Compound & Space group & Case & experiment & Method & Result \\
\hline
tetragonal TaCuAl$_2$ & I4/mmm & - & - & DFT-PBEsol & lowest optical phonon at the zone centre (negative if imaginary) 61.61 cm⁻¹ \\
trigonal HfZrS$_3$Se & P3m1 & (0001)-plane biaxial strain: +1.2% & - & PBE+D3(BJ) & lowest optical phonon at the zone centre (negative if imaginary) 27.12 cm⁻¹ \\
orthorhombic GeSiO$_4$ & Cmmm & (001)-plane biaxial strain: -1.5% & - & PET-OMat-S (machine-learned potential) & lowest optical phonon at the zone centre (negative if imaginary) 170.2 cm⁻¹ \\
hexagonal CaHg$_5$ & P6/mmm & - & - & PET-OMAD-S (machine-learned potential) & lowest optical phonon at the zone centre (negative if imaginary) -32.91 cm⁻¹ \\
high quartz (SiO$_2$) & - & - & - & rigid-ion Morse (force field) & lowest optical phonon at the zone centre (negative if imaginary) -75.83 cm⁻¹ \\
trigonal Cu$_2$InGaO$_4$ & P$\bar{3}$m1 & - & - & SevenNet-l3i5+D3(BJ) (machine-learned potential) & lowest optical phonon at the zone centre (negative if imaginary) 44.61 cm⁻¹ \\
tetragonal Zn$_4$HgS$_5$ & I$\bar{4}$m2 & - & - & DFT (LDA) & lowest optical phonon at the zone centre (negative if imaginary) 27.05 cm⁻¹ \\
trigonal Zn$_2$SSe & P3m1 & uniaxial [11$\bar{2}$0] strain of +1% & - & DFT-PBE & lowest optical phonon at the zone centre (negative if imaginary) 60.38 cm⁻¹ \\
MgB2Ge2 & Pnnm & - & - & DFT-PBEsol & lowest optical phonon at the zone centre (negative if imaginary) 78.27 cm⁻¹ \\
SnZnS2 & Cm & - & - & PBE+D3(BJ) & lowest optical phonon at the zone centre (negative if imaginary) 71.46 cm⁻¹; mean electronic relative permittivity 10.46; long-wavelength refractive index (mean over directions) 3.235 \\
orthorhombic FeCoB & Ima2 & - & - & PET-OMat-S (machine-learned potential) & lowest optical phonon at the zone centre (negative if imaginary) 158.9 cm⁻¹ \\
tetragonal CoCu & P4/nmm & - & - & DFT-PBEsol & lowest optical phonon at the zone centre (negative if imaginary) 143.6 cm⁻¹ \\
tetragonal Cd$_2$SnMgO$_4$ & P4mm & - & - & MACE-MPA-0 (machine-learned potential) & lowest optical phonon at the zone centre (negative if imaginary) -142.1 cm⁻¹ \\
β-Si$_3$N$_4$ & - & (0001)-plane biaxial strain: -0.8% & unstrained Si3N4 (P63/m): electronic permittivity = 4 & DFT-PBEsol & lowest optical phonon at the zone centre (negative if imaginary) 168.3 cm⁻¹; mean electronic relative permittivity 4.303 \\
orthorhombic Fe$_5$Pt$_2$Ni$_4$Ag & Pmm2 & - & - & EAM (force field) & lowest optical phonon at the zone centre (negative if imaginary) 76.75 cm⁻¹ \\
monoclinic AuInSn$_3$ & Cc & - & - & PET-MAD-S 1.6 (machine-learned potential) & lowest optical phonon at the zone centre (negative if imaginary) 35.89 cm⁻¹ \\
tetragonal FeAg & P4/mmm & - & - & DFT-PBE & lowest optical phonon at the zone centre (negative if imaginary) 141.4 cm⁻¹ \\
ScIn2AlN4 & P3m1 & - & - & DFT-PBEsol & lowest optical phonon at the zone centre (negative if imaginary) 67.87 cm⁻¹ \\
trigonal GeSi$_2$ & P$\bar{3}$m1 & - & - & DFT-r2SCAN & lowest optical phonon at the zone centre (negative if imaginary) 77.62 cm⁻¹ \\
tetragonal YAg$_2$AlH$_8$ & I$\bar{4}$ & - & - & PET-MAD-S 1.6 (machine-learned potential) & lowest optical phonon at the zone centre (negative if imaginary) 53.47 cm⁻¹ \\
LuSmTe2 & R-3m & - & - & PET-OMat-S (machine-learned potential) & lowest optical phonon at the zone centre (negative if imaginary) 54.01 cm⁻¹ \\
rhombohedral CdHgSTe & R3m & 1 GPa & - & DFT-r2SCAN & lowest optical phonon at the zone centre (negative if imaginary) 19.45 cm⁻¹ \\
tetragonal In$_6$ScBN$_8$ & P$\bar{4}$2m & - & - & GFN1-xTB (tight binding) & lowest optical phonon at the zone centre (negative if imaginary) 69.81 cm⁻¹ \\
TlSrHg2 & Fm-3m & - & - & PET-OMAD-S (machine-learned potential) & lowest optical phonon at the zone centre (negative if imaginary) 59.58 cm⁻¹ \\
tetragonal MgCu$_4$O$_5$ & I$\bar{4}$ & - & - & MACE-MPA-0 (machine-learned potential) & lowest optical phonon at the zone centre (negative if imaginary) 81.42 cm⁻¹ \\
ε-InSe & P$\bar{6}$m2 & (0001)-plane biaxial strain: +1.5% & - & PET-OMAD-S+D3(BJ) (machine-learned potential) & lowest optical phonon at the zone centre (negative if imaginary) 24.04 cm⁻¹ \\
rhombohedral Zn$_2$STe & R3m & +1.6% (0001) biaxial strain, out-of-plane dimension fixed & - & DFT-PBEsol & lowest optical phonon at the zone centre (negative if imaginary) 51.85 cm⁻¹ \\
tetragonal CoNiSi$_4$ & P4/mmm & +2% (001) biaxial strain, out-of-plane dimension fixed & - & GFN1-xTB (tight binding) & lowest optical phonon at the zone centre (negative if imaginary) -61.63 cm⁻¹ \\
tetragonal In$_2$SbF & P4/nmm & - & - & SevenNet-l3i5 (machine-learned potential) & lowest optical phonon at the zone centre (negative if imaginary) -51.20 cm⁻¹ \\
cubic SiGe$_7$ & P$\bar{4}$3m & (111)-plane biaxial strain: -1.6% & - & Tersoff (force field) & lowest optical phonon at the zone centre (negative if imaginary) 156.6 cm⁻¹ \\
SnGe & P63mc & +1.2% uniaxial strain along [0001] & - & GFN1-xTB (tight binding) & lowest optical phonon at the zone centre (negative if imaginary) 30.08 cm⁻¹ \\
Cs2SiF6 & Fm-3m & at 10 GPa & - & CHGNet 0.3.0 (machine-learned potential) & lowest optical phonon at the zone centre (negative if imaginary) 94.70 cm⁻¹ \\